Computed values

- Ag₂F₆NiSr(001) (P2₁/c), top layer 2 F, then SrNi, from the bulk band edges: r²SCAN+U EA 3.31 eV
- MgHg2S3 (Cmc21), (010) surface, ending in S over MgHg2S2, from the bulk band edges: r²SCAN+rVV10 EA 5.10 eV
- Ag₂AlGaO₄(101̄0) (P3̄m1), top layer AgO₂, then GaAl, from the bulk band edges: HSE06 EA 4.01 eV
- ordered Ga₀.₂₅Al₀.₇₅As(210) (P4̄3m), top layer Ga (out of GaAl), then a half layer of As, a half layer of Al and 2 As, from the bulk band edges: HSE06 EA 3.42 eV
- CdC₁₂N₂H₁₀Br₂(011̄) (P1̄), top layer H, then Br, from the bulk band edges: HSE06 EA 3.11 eV
- CsNaMoO₄·2H₂O(010) (P2₁2₁2₁), top layer a half layer of O, then H, a half layer of O and MoOH, from the bulk band edges: HSE06 EA 1.58 eV
- ordered Hg₀.₅Zn₀.₅Te(100) (Pmc2₁), top layer HgTe, then ZnTe, from the bulk band edges: r²SCAN+rVV10 EA 4.47 eV
- podlesnoite (BaC₂Ca₂F₂O₆), (100) facet, top layer BaF₂, then CaO, from the bulk band edges: HSE06 EA -0.36 eV
- Cu2ZnSnSeS3 (P1), (11-1) surface, ending in Se over CuZn, from the bulk band edges: HSE06 EA 5.11 eV
- orthorhombic diruthenium trisilicide(100), top layer Si, then 2 Ru, from the bulk band edges: HSE06 EA 4.00 eV
- AlCe₃S₇Ti(101̄1) (P6₃), top layer a half layer of S, then S, from the bulk band edges: r2SCAN EA 4.27 eV
- tetrapotassium cadmium hexachloride(112̄0) (R3̄c), top layer 2 K, then 2 Cl, from the bulk band edges: HSE06 EA 1.31 eV
- Bi2Fe2Ga2O9 (Pbam), (010) surface, ending in Bi over 2 O and Ga, from the bulk band edges: HSE06 EA 3.18 eV
- orthorhombic BaSi2 (Pnma), (001) surface, ending in Ba over 2 Si, from the bulk band edges: HSE06 EA 1.94 eV; vs experiment: BaSi2 (Pnma): electron affinity = 3.2 eV (film)
- AlBa₂InSe₅(010) (Cmc2₁), top layer Se, then Se and Al, from the bulk band edges: r²SCAN+rVV10 EA 4.44 eV
- beta-magnesium molybdate(010) (C2/m), top layer 2 O (out of 6 O), then Mg, a half layer of Mo, 4 O (out of 6 O) and Mg₂Mo₂O₄, from the bulk band edges: r2SCAN EA 3.23 eV